Simulation summary

Task: estimate the DFT-HSE06 result for layered lithium niobite.
Answer: volume 9.4 Å³ per atom
In experiments on it, the volume is 9.66 Å³/atom (diffraction).

Q: What does r²SCAN+rVV10 give for LaIr2CdBi2 (P-4m2)?
A: The volume is 24.6 Å³ per atom.

Task: estimate the DFT-r2SCAN result for Na4CdP2 (Cc).
Answer: volume 21.2 Å³ per atom

Task: estimate the DFT-r2SCAN result for Sn2ZnCl6 (P-1).
Answer: volume 28.1 Å³ per atom

Task: estimate the r²SCAN+rVV10 result for IrAsS (Pca2_1).
Answer: volume 16.2 Å³ per atom

Task: estimate the DFT-r2SCAN result for Sc5O7 (C2/m).
Answer: volume 10.9 Å³ per atom

Task: estimate the r²SCAN+rVV10 result for Sr4Ga8Ge15 (I-42m).
Answer: volume 22.1 Å³ per atom

Q: What does DFT-r2SCAN give for 1:2 ordered perovskite barium magnesium niobium oxide?
A: The volume is 13.7 Å³ per atom.
As measured, it has a volume of 13.65 Å³/atom (diffraction).